Formula; Symmetry; Case; Functional; Remark; 300 K lattice-scattering resistivity in the basal plane [μΩ-cm]; c-axis electron-phonon resistivity at 300 K [μΩ-cm]; Electron-phonon mass enhancement parameter λ; Mean free path of electrons at 300 K [nm]; experiment
rocksalt LaO; -; -1.5% equibiaxial strain in (001); DFT (r2SCAN); doubtful; 29.06; 31.36; 1.068; 3.106; "unstrained LaO (Fm-3m): electron–phonon coupling constant = 0.68 (polycrystal, by McMillan's formula, McMillan equation); unstrained LaO (NaCl type, Fm-3m): resistivity = 270 μΩ cm (300 K)"
Hf2N; P-3m1, #164; -; DFT-PBEsol; -; 46.63; 38.10; 0.649; 2.738; -